Crystal & Space group & Method & Result & experimental value \\
\hline
G-phase Ti₆Co₁₆Si₇ & - & r²SCAN & formation energy -0.53 eV per atom & - \\
Ba₃MgN (barium magnesium nitride) & P6₃/mmc & r²SCAN & formation energy -0.39 eV per atom & - \\
intermetallic LiSrBi & P6₃/mmc & r²SCAN+rVV10 & computed least direct gap 1.23 eV & - \\
Mn₂F₅ (manganese fluoride) & Pc & r²SCAN+U & largest atomic moment 4.05 μB; magnetisation 0.00 T; lead of parallel spins over the best other order -15 meV per magnetic atom & - \\
Li₂TeI₄ & Cmcm & r²SCAN+D4 & formation energy -0.72 eV per atom & - \\
FeVSiO₅ & C2/c & a test of r²SCAN+U's magnetic order (no splitting calculated) & mean altermagnetic splitting in HSE06 0.000 eV & - \\
wadsleyite (Mg2SiO4) & Imma & r²SCAN & computed least direct gap 5.59 eV & Mg2SiO4 (forsterite, Pnma): optical gap = 7.5 eV (single crystal, onset of absorption, possibly excitonic, band gap may be higher, optical transmission) \\
LiFe3O5 & P21 & r²SCAN+U & largest atomic moment 3.69 μB; magnetisation 0.00 T; lead of parallel spins over the best other order -293 meV per magnetic atom & - \\
ordered Rb₀.₂₅Li₀.₇₅F & P6̄2c & r²SCAN0 & formation energy -3.11 eV per atom & - \\
Mn₂NI & R3̄m & r²SCAN with spin-orbit coupling, self-consistent & self-consistent anisotropy constant K in r2SCAN -0.50 MJ/m³; self-consistent anisotropy energy per magnetic atom in r2SCAN -0.106 meV & - \\
Sc₂Ti₂B₅C & P3̄m1 & the learned potential PET-MAD, at its own relaxed structure and not DFT's & volume in a learned potential, at its own relaxed structure 10.31 Å³ per atom; formation energy in a learned potential, at its own relaxed structures -0.970 eV per atom; energy above rivals in a learned potential, at its own relaxed structures 15 meV per atom & - \\
3C-BaRuO₃ & - & r²SCAN+rVV10 & largest atomic moment 1.22 μB; magnetisation 0.40 T; size of the spin polarisation at Fermi level 60 %; lead of parallel spins over the best other order 23 meV per magnetic atom & saturation moment per atom = 0.16 μB (3C cubic perovskite) \\
CaMnTc₂O₆ (calcium manganese technetium oxide) & P2₁/m & r²SCAN+U & density 5.74 g/cm³; energy above competing phases 11 meV/atom & - \\
HgCrO4 & Cmcm & DD-r²SCANH with spin-orbit coupling & computed band gap 3.38 eV & - \\
TlFe3S3 & P-3 & r²SCAN+rVV10 & magnetic moment 0.00 μB per atom & - \\
Ca₂CdP₂ (calcium cadmium phosphide) & Cmc2₁ & r²SCAN & density 3.56 g/cm³; energy above competing phases -51 meV/atom; cohesive energy 3.49 eV/atom & - \\